Computed values

Within PET-OMAD-S (machine-learned potential), Nb2PtAl3 (space group Cmmm) (+2% biaxial strain in the (001) plane) (remark: without LO-TO splitting) is found to have a highest zone-center phonon frequency of 343 cm-1. AgCu2I4 (space group P-42m, no. 111) (-1.2% (001) biaxial strain) was studied in GFN1-xTB (tight binding) (remark: without LO-TO splitting), where its highest zone-center phonon frequency equals 194 cm-1. Within PET-OMat-S (machine-learned potential), ordered Ta0.5Nb0.5P (space group Pmm2, no. 25) (+0.75% (010) biaxial strain) (remark: without LO-TO splitting) is found to have a highest zone-center phonon frequency of 383 cm-1. YPbO2Cl (space group I4mm) was studied in SevenNet-l3i5 (machine-learned potential) (remark: without LO-TO splitting), where its highest zone-center phonon frequency equals 478 cm-1. Sc5Nb2O12 (space group C2/m) (-1.5% biaxial strain in the (100) plane, other dimensions held) was studied in PET-MAD-S 1.6 (machine-learned potential) (remark: without LO-TO splitting), where its highest zone-center phonon frequency equals 805 cm-1. Within GGA-PBEsol, CsZn4BiAs2 (space group P4/mmm) (+2% uniaxial strain along [001], other dimensions held) (remark: without LO-TO splitting) is found to have a highest zone-center phonon frequency of 208 cm-1. Mg2Zn3O5 (space group I-4m2) was studied in PET-OMAD-S+D3(BJ) (machine-learned potential) (remark: without LO-TO splitting), where its highest zone-center phonon frequency equals 620 cm-1. 1T-TaS2 (space group P-3m1, no. 164) (biaxially strained by +2.4% in the (0001) plane, cell otherwise fixed) was studied in r²SCAN+D3(BJ) (remark: without LO-TO splitting), where its highest zone-center phonon frequency equals 369 cm-1. Measurements on unstrained TaS2 (2H, P63/mmc) find a highest zone-centre phonon of 400 cm⁻¹ (Raman spectroscopy). ordered InAs0.8Sb0.2 (space group R3m, no. 160) (ε_[11-20] = -0.75%, uniaxial) was studied in PET-MAD-S 1.6 (machine-learned potential) (remark: without LO-TO splitting), where its highest zone-center phonon frequency equals 224 cm-1. Within PET-OMat-S (machine-learned potential), Sr2Ir3Ag (space group R-3m) (remark: without LO-TO splitting) is found to have a highest zone-center phonon frequency of 195 cm-1. Within PET-MAD-S 1.6 (machine-learned potential), TaNb5 (space group C2/m, no. 12) (remark: without LO-TO splitting) is found to have a highest zone-center phonon frequency of 174 cm-1. AuBO2 (space group C2/m, no. 12) (with the lattice vectors of AgBO2) was studied in HSE12s (remark: without LO-TO splitting), where its highest zone-center phonon frequency equals 1274 cm-1. TiS (space group P63/mmc) (+3% shear strain between [11-20] and [1-100]) was studied in HSE06 hybrid DFT (remark: without LO-TO splitting), where its highest zone-center phonon frequency equals 355 cm-1. HfSnSe2Te2 (space group P-3m1, no. 164) (ε_[0001] = -1.2%, uniaxial) was studied in HSE06+D3(BJ) (remark: without LO-TO splitting), where its highest zone-center phonon frequency equals 256 cm-1. Within GGA-PBEsol, Rb2HgGeSe4 (space group I-42m, no. 121) (biaxially strained by -1.5% in the (100) plane, cell otherwise fixed) (remark: without LO-TO splitting) is found to have a highest zone-center phonon frequency of 266 cm-1. Ba2CaLaSb2 (space group P-4m2, no. 115) (with the lattice vectors of Ba2CaScSb2) was studied in r2SCAN meta-GGA (remark: without LO-TO splitting), where its highest zone-center phonon frequency equals 169 cm-1. MgHfIr2 (space group Fm-3m, no. 225) was studied in r2SCAN meta-GGA (remark: without LO-TO splitting), where its highest zone-center phonon frequency equals 311 cm-1. Within GGA-PBEsol, Ti2S (space group P63/mmc) (remark: without LO-TO splitting) is found to have a highest zone-center phonon frequency of 371 cm-1. Within PET-MAD-S 1.6 (machine-learned potential), Zr2Bi (space group I4/mmm, no. 139) (with the lattice vectors of Ti2Bi) (remark: without LO-TO splitting) is found to have a highest zone-center phonon frequency of 270 cm-1. Within r2SCAN meta-GGA, stannite Ag2ZnSiS4 (remark: without LO-TO splitting) is found to have a highest zone-center phonon frequency of 510 cm-1. BaCuAs (space group P63/mmc, no. 194) was studied in PET-OMAD-S (machine-learned potential) (remark: without LO-TO splitting), where its highest zone-center phonon frequency equals 183 cm-1. Within r2SCAN meta-GGA, ordered Ge0.5Si0.5O2 (space group Cmmm, no. 65) (strained +3% in shear between [001] and [100]) (remark: without LO-TO splitting) is found to have a highest zone-center phonon frequency of 907 cm-1. CaRh2TlSi (space group I4mm, no. 107) (at a pressure of 5 GPa) was studied in PET-MAD-S 1.6 (machine-learned potential) (remark: without LO-TO splitting), where its highest zone-center phonon frequency equals 400 cm-1. ordered Sc0.875Al0.125N (space group Cmmm, no. 65) was studied in GGA-PBEsol (remark: without LO-TO splitting), where its highest zone-center phonon frequency equals 661 cm-1.